Computed values

| Compound | Space group | System | Theory | Remark | Result | measured |
|---|---|---|---|---|---|---|
| TiIn2 | I4/mmm, tetragonal | - | DFT-PBE | doubtful | DOS within ~0.2 eV of EF 0.529 states/eV per atom | - |
| TaNb2 | Fd-3m | - | DFT-PBEsol | - | DOS within ~0.2 eV of EF 0.725 states/eV per atom; GH 62.60 GPa; E_Hill 169.5 GPa; single-crystal elastic constant C11 284.9 GPa; single-crystal elastic constant C12 148.3 GPa; single-crystal elastic constant C44 59.04 GPa | - |
| D022 hafnium trialuminide | - | - | WC | - | DOS within ~0.2 eV of EF 0.319 states/eV per atom; Fermi velocity averaged over the Fermi surface 6.417 10⁵ m/s | - |
| TaMo | Pm-3m | - | MS2 | - | DOS within ~0.2 eV of EF 0.587 states/eV per atom | - |
| body-centered cubic potassium | - | - | DFT-PBEsol | - | DOS within ~0.2 eV of EF 0.751 states/eV per atom; Fermi velocity averaged over the Fermi surface 8.127 10⁵ m/s; direction-averaged Drude plasma frequency 4.221 eV; direction-averaged ρλ 21.86 10⁻¹⁶ Ω m² | plasma energy 3.9 eV |
| Ga | Cmce | - | PBE+D3 | - | DOS within ~0.2 eV of EF 0.216 states/eV per atom; Fermi velocity averaged over the Fermi surface 7.942 10⁵ m/s | - |
| B1 lutetium monosulfide | - | - | DFT-r2SCAN | - | DOS within ~0.2 eV of EF 0.401 states/eV per atom; Fermi velocity averaged over the Fermi surface 9.731 10⁵ m/s; direction-averaged Drude plasma frequency 7.387 eV; direction-averaged ρλ 9.308 10⁻¹⁶ Ω m² | - |
| Co2ZrSi2 | I4/mmm, tetragonal | at 5 GPa | DFT-PBEsol | - | DOS within ~0.2 eV of EF 0.491 states/eV per atom; GH 126.2 GPa; E_Hill 318.2 GPa; single-crystal elastic constant C11 357.4 GPa; single-crystal elastic constant C12 152.9 GPa; single-crystal elastic constant C13 149.1 GPa | - |
| ordered Ta0.75Nb0.25C | I4/mmm, tetragonal | - | DFT-r2SCAN | - | DOS within ~0.2 eV of EF 0.318 states/eV per atom; GH 231.7 GPa; E_Hill 564.3 GPa; single-crystal elastic constant C11 748.7 GPa; single-crystal elastic constant C12 121.3 GPa; single-crystal elastic constant C13 129.9 GPa | - |
| AlNi | R-3m | on the lattice of AlCu | DFT-PBEsol | - | DOS within ~0.2 eV of EF 0.474 states/eV per atom; Fermi velocity averaged over the Fermi surface 5.568 10⁵ m/s; largest atomic spin magnetic moment 0.000 μ_B | - |
| NiAs-type SnCu | - | -2.4% biaxial strain in the (0001) plane | PBE+D3(BJ)+SOC | - | DOS within ~0.2 eV of EF 0.315 states/eV per atom; Fermi velocity averaged over the Fermi surface 10.96 10⁵ m/s; E_strain 12.74 meV per atom; average in-plane stress (σxx + σyy)/2 (tensile > 0) -4.468 GPa | - |
| rock-salt ZrN | Fm-3m | -1.5% biaxial strain in the (001) plane | DFT-PBE | - | DOS within ~0.2 eV of EF 0.329 states/eV per atom; Fermi velocity averaged over the Fermi surface 10.16 10⁵ m/s; direction-averaged Drude plasma frequency 8.889 eV; in-plane Drude plasma frequency 8.962 eV; bare c-axis plasma frequency ωp,c 8.743 eV; direction-averaged ρλ 6.563 10⁻¹⁶ Ω m² | ZrN (Fm-3m): plasma energy 7.35 eV (film, 295 K, Drude-Lorentz fit to published optical spectra), plasma energy 7.66 eV (film, 295 K, Drude-Lorentz fit to published optical spectra), plasma energy 8.08 eV (film, Drude-Lorentz fit to a published dielectric function) |
| C15 CaIr2 | Fd-3m | - | DFT-PBEsol | - | DOS within ~0.2 eV of EF 0.953 states/eV per atom; GH 68.76 GPa; E_Hill 183.7 GPa; single-crystal elastic constant C11 255.0 GPa; single-crystal elastic constant C12 152.1 GPa; single-crystal elastic constant C44 83.51 GPa | - |
| CaNiF3 | Pm-3m, cubic | - | DFT-r2SCAN | - | DOS within ~0.2 eV of EF 0.511 states/eV per atom; near-EF spin polarization -69.82 %; largest atomic spin magnetic moment 1.244 μ_B | - |
| δ-titanium hydride | Fm-3m, cubic | +1% biaxial strain in the (001) plane | DFT-PBE | - | DOS within ~0.2 eV of EF 0.540 states/eV per atom; Fermi velocity averaged over the Fermi surface 2.045 10⁵ m/s; direction-averaged Drude plasma frequency 2.913 eV; in-plane Drude plasma frequency 2.938 eV; bare c-axis plasma frequency ωp,c 2.863 eV; direction-averaged ρλ 12.67 10⁻¹⁶ Ω m² | - |
| InPd | Pm-3m | - | optB86b-vdW | - | DOS within ~0.2 eV of EF 0.382 states/eV per atom; Fermi velocity averaged over the Fermi surface 9.688 10⁵ m/s; direction-averaged Drude plasma frequency 7.641 eV; direction-averaged ρλ 8.838 10⁻¹⁶ Ω m² | - |